orthorhombic TbDy2Pd (Pnma)
functional: PBEsol
volume: 26 Å³/atom

cubic NbAs (Fm-3m), spin polarization neglected
functional: r2SCAN
volume: 18 Å³/atom
expt.: NbAs (I41md): volume 17.39 Å³/atom (diffraction)

La3Cu4Ge4 (Immm)
functional: r2SCAN+rVV10
volume: 20 Å³/atom

tetragonal MgHg2 (I4/mmm)
functional: r2SCAN
volume: 22 Å³/atom
expt.: volume 21.60 Å³/atom (diffraction)

orthorhombic Sc3Bi2Se (Fddd)
functional: r2SCAN+rVV10
volume: 24 Å³/atom

rhombohedral Hf8C4N (R-3m)
functional: r2SCAN
volume: 15 Å³/atom

tetragonal SnF4 (I4/mmm)
functional: r2SCAN+rVV10
volume: 13 Å³/atom
expt.: volume 13.01 Å³/atom (diffraction)

Y6Bi17WO36 (P1)
functional: r2SCAN
volume: 17 Å³/atom

monoclinic Sc6GeS3 (C2/m)
functional: r2SCAN
volume: 21 Å³/atom

monoclinic Ba16TiSn7O32 (C2/m)
functional: r2SCANh
volume: 16 Å³/atom

triclinic Ag16Cu8OsO4(PO4)7 (P1)
functional: r2SCANh
volume: 13 Å³/atom

cubic Mn2Sb2O7 (Fd-3m)
functional: r2SCAN
volume: 12 Å³/atom
expt.: Mn2Sb2O7 (P3121): volume 11.81 Å³/atom (diffraction)

rhombohedral Zr2Fe2Co15 (R-3m)
functional: r2SCAN
volume: 12 Å³/atom

tetragonal SrCu16Cd7Sn8S32 (I-42m)
functional: r2SCANh
volume: 21 Å³/atom

Sc4GeTe3 (P63/mmc)
functional: r2SCAN
volume: 25 Å³/atom

ZrNiIr (P63/mmc)
functional: r2SCAN
volume: 15 Å³/atom

orthorhombic NaBaSn (Pnma)
functional: r2SCAN+rVV10
volume: 36 Å³/atom

rhombohedral Mn5Ni8Sn3 (R-3m)
functional: r2SCAN+rVV10
volume: 13 Å³/atom

orthorhombic ordered Cu2W0.125Mo0.875O4 (I222)
functional: r2SCANh
volume: 15 Å³/atom

double perovskite Ca3WO6
functional: r2SCAN
volume: 13 Å³/atom
expt.: volume 12.91 Å³/atom (diffraction)

K4Sn3Se8 (Ccce)
functional: r2SCAN+rVV10
volume: 31 Å³/atom

monoclinic ScHf6N (C2/c)
functional: r2SCAN
volume: 20 Å³/atom

monoclinic Ga2Te5 (C2/m)
functional: r2SCAN
volume: 35 Å³/atom

La3Al2O7 (I4/mmm)
functional: r2SCAN
volume: 12 Å³/atom